{"compound": "BeAl2O4", "space_group": "Pnma", "experiment": "band gap = 9.0 eV (approximate value)", "method": "PBE0", "theoretical least direct gap [eV]": 9.13}
{"compound": "CsCl-type zirconium cobalt", "experiment": "volume = 16.09 Å³/atom (diffraction)", "method": "BEEF-vdW", "volume [Å³/atom]": 16.5}
{"compound": "orthorhombic Bi2ZnB2O7 (bismuth zinc oxyborate)", "space_group": "No. 32", "experiment": "Bi2ZnB2O7 (phase not stated): band gap = 3.03 eV", "method": "r2SCANh", "theoretical band gap [eV]": 3.66}
{"compound": "SrIn2O4", "space_group": "Pnma", "method": "BEEF-vdW", "formation energy [eV/atom]": -1.99}
{"compound": "triclinic BiAgP2S6", "space_group": "No. 2", "system": "r2SCAN+rVV10 optimized structure", "experiment": "band gap = 1.7 eV (powder, 295 K, diffuse reflectance)", "method": "DD-RSH-CAM with spin-orbit coupling", "theoretical band gap [eV]": 1.88}
{"compound": "cubic Cd4As2I3", "space_group": "No. 205", "system": "r2SCAN+rVV10 optimized structure", "method": "mBJ", "theoretical band gap [eV]": 2.13}
{"compound": "Tl2Hg3S4", "space_group": "C2/c", "method": "B3LYP", "remark": "it relaxed far from the starting structure", "lattice constant a [Å]": 13.237, "lattice constant b [Å]": 6.874, "lattice constant c [Å]": 14.332, "cell angle β [degrees]": 107.61}
{"compound": "α-copper indium diselenide", "experiment": "a = 5.8, c = 11.5 Å (chalcopyrite)", "method": "BEEF-vdW", "lattice constant a [Å]": 5.925, "lattice constant c [Å]": 11.923}
{"compound": "Ru2TiSi", "space_group": "Fm-3m", "experiment": "band gap = 0.24 eV (polycrystal)", "method": "MS2", "theoretical band gap [eV]": 0.25}
{"compound": "cubic EuB6 (europium hexaboride)", "space_group": "No. 221", "method": "vdW-DF2", "spin moment of Eu [μB]": 6.71}
{"compound": "tetragonal CaWO4 (calcium tungsten oxide)", "space_group": "No. 88", "system": "structure relaxed at the r²SCAN level", "method": "B3LYP", "theoretical band gap [eV]": 6.00}
{"compound": "MnNb2O6", "space_group": "Pbcn", "method": "HSE06", "remark": "in its own antiferromagnetic order", "net magnetic moment [μB/atom]": 0.00}
{"compound": "vacancy-ordered double perovskite rubidium hexabromostannate", "method": "HSE06", "theoretical least direct gap [eV]": 2.61}
{"compound": "PrFe4P12", "space_group": "Im-3", "method": "LDA", "elastic constant C33 [GPa]": 370, "elastic constant C44 [GPa]": 125, "elastic constant C66 [GPa]": 125}
{"compound": "hP12-tungsten diboride", "experiment": "bulk modulus = 349 GPa (powder, ultrasonic)", "method": "optB86b-vdW", "bulk modulus [GPa]": 326}
{"compound": "cubic barium tin oxide", "experiment": "static permittivity = 20 (perovskite, ceramic, 293 K, at 1 MHz)", "method": "r2SCANh", "static dielectric constant": 17.4}
{"compound": "PrScO3", "space_group": "Pnma", "experiment": "volume = 13.01 Å³/atom (298 K, diffraction)", "method": "HSEsol", "volume [Å³/atom]": 12.8}
{"compound": "scheelite-type barium tungstate", "experiment": "formation enthalpy = -407.7 kcal/mol (298 K)", "method": "r2SCAN+D4", "formation energy [eV/atom]": -2.90}
{"compound": "rhombohedral Ba3V2O8 (barium orthovanadate)", "space_group": "No. 166", "experiment": "band gap = 3.57 eV (powder, UV-vis diffuse reflectance)", "method": "BEEF-vdW", "theoretical band gap [eV]": 3.68}
{"compound": "MnSiO3", "space_group": "P21/c", "method": "r2SCAN+D3", "remark": "D3 may have made this false", "elastic constant C33 [GPa]": 127, "elastic constant C44 [GPa]": 55.8, "elastic constant C66 [GPa]": 54.8}
{"compound": "scheelite-type PWO", "experiment": "band gap = 4.7 eV (thermoluminescence and photocurrent)", "method": "HSE06", "theoretical band gap [eV]": 4.59}
{"compound": "orthorhombic Rb2CuCl4 (rubidium tetrachlorocuprate)", "space_group": "No. 64", "method": "PBE+D3", "spin moment of Cu [μB]": 0.46}
{"compound": "green phase Y211", "system": "structure relaxed at the r²SCAN level", "method": "HSE06", "remark": "on the structure from r²SCAN, of the electrons alone, at long wavelengths", "refractive index": 2.04, "birefringence": 0.0532}
{"compound": "trigonal SrCd2Sb2 (strontium cadmium antimonide)", "space_group": "No. 164", "system": "r2SCAN+rVV10 optimized structure", "method": "G0W0@r2SCAN", "theoretical least direct gap [eV]": 0.73}
{"compound": "Mo3Sb7", "space_group": "Im-3m", "method": "rev-vdW-DF2", "net magnetic moment [μB/atom]": 0.00}
{"compound": "bismuthinite (Bi2S3)", "space_group": "Pnma", "method": "optB88-vdW", "elastic constant C33 [GPa]": 65.3, "elastic constant C44 [GPa]": 30.7, "elastic constant C66 [GPa]": 5.9}
{"compound": "cubic Na2O (disodium oxide)", "space_group": "No. 225", "experiment": "formation enthalpy = -420.6 kJ/mol", "method": "r2SCAN+D3", "formation energy [eV/atom]": -1.42}
{"compound": "La3Se4", "space_group": "I-43d", "method": "BLYP", "net magnetic moment [μB/atom]": 0.00}
{"compound": "cubic KH (potassium hydride)", "space_group": "No. 225", "experiment": "volume = 23.15 Å³/atom (diffraction)", "method": "PBEsol", "volume [Å³/atom]": 22.0}
{"compound": "tetragonal EuIrGe3 (europium iridium germanide)", "space_group": "No. 107", "experiment": "a = 4.43, c = 10.041 Å (tetragonal BaNiSn3-type, powder XRD)", "method": "r2SCAN", "lattice constant a [Å]": 4.431, "lattice constant c [Å]": 10.037}
{"compound": "niningerite (magnesium sulphide)", "experiment": "zone-centre TO phonon = 237 cm⁻¹ (NaCl type)", "method": "PBE0", "TO phonon at Γ [cm⁻¹]": 233}
{"compound": "cotunnite-type SnCl2", "space_group": "Pnma", "system": "on the r2SCAN+rVV10 structure", "experiment": "band gap = 3.9 eV", "method": "evGW0", "theoretical least direct gap [eV]": 5.20}